[r²SCAN] Cu4Zn2Sn2SeS7 in Pm, #6: conduction-band effective mass = 0.11 m_0
[WC] ReAlSn in P4/nmm, #129 (remark: doubtful: the gap is so narrow that the bands may be crossed or inverted): computed smallest valence-to-conduction band gap at the same k-point = 0.591 eV
[HSE06] CuInAl3GaO8 in R3m: ΔEf = -2.3 eV per atom
[PBEsol] V4Co4SiGe3 in P-43m, #215: conduction-band effective mass = 0.38 m_0
[WC] MnFe2Si in Fm-3m, +1.6% biaxial strain in the (110) plane: D(E) averaged from about 0.2 eV below to about 0.2 eV above EF = 0.986 states/eV per atom, mean carrier speed at the Fermi energy = 1.325 10⁵ m/s, spin polarization around the Fermi energy = 97.68 %, maximum site-projected spin moment = 2.353 Bohr magnetons
[PBEsol] Sr2Fe3O5 in Cmmm, #65 (remark: doubtful): softest optical mode frequency at q = 0 (negative if unstable) = 81.36 1/cm
[SOGGA] LiAuGe2 in P-6m2, #187: volume = 31 Å^3/atom
[HSE06] D019 Fe3Sn in P6_3/mmc, #194, +2.4% biaxial strain in the (0001) plane: D(E) averaged from about 0.2 eV below to about 0.2 eV above EF = 0.309 states/eV per atom, spin polarization around the Fermi energy = -22.25 %, maximum site-projected spin moment = 3.112 Bohr magnetons, energy difference ΔE with respect to the unstrained lattice = 8.002 meV atom⁻¹, half-trace of the in-plane stress tensor (compression negative) = 3.555 GPa [experiment: unstrained Fe3Sn (P63/mmc): ordered moment 2.27 μB (single crystal, for Fe, 2 K, SQUID saturation magnetisation per Fe)]
[HSE06] CaSc2O4 in Fd-3m: computed smallest valence-to-conduction band gap at the same k-point = 5.801 eV, hole conductivity effective mass (directional harmonic mean) = 1.520 m_0
[HSE06] ZrGeO4 in Cmmm, -1.5% biaxial strain in the (001) plane: computed smallest valence-to-conduction band gap at the same k-point = 3.142 eV
[r²SCAN] Zr2HfTi3O2 in Imm2, #44: D(E) averaged from about 0.4 eV below to about 0.4 eV above EF = 0.531 states/eV per atom, maximum zone-centre vibrational frequency of the computational cell = 541.5 1/cm, enthalpy of mixing ΔH_mix from the Cmmm end members ZrTi2O and ZrHf2O = 11.14 meV atom⁻¹
[r²SCAN] CsK3Au2Bi2 in Pm, #6: computed smallest valence-to-conduction band gap at the same k-point = 1.040 eV
[PET-OMAD-S (machine-learned potential)] YZrN2 in C2/m, #12: volume = 13 Å^3/atom
[LDA] ZrCoAs in F-43m, -1.2% biaxial strain in the (001) plane: volume = 15 Å^3/atom
[PBEsol] MgAgAl4 in C2/m, +2.4% biaxial strain in the (001) plane: volume = 17 Å^3/atom
[PBEsol] Sr4Au in P2/m, #10: D(E) averaged from about 0.4 eV below to about 0.4 eV above EF = 1.022 states/eV per atom, maximum zone-centre vibrational frequency of the computational cell = 121.3 1/cm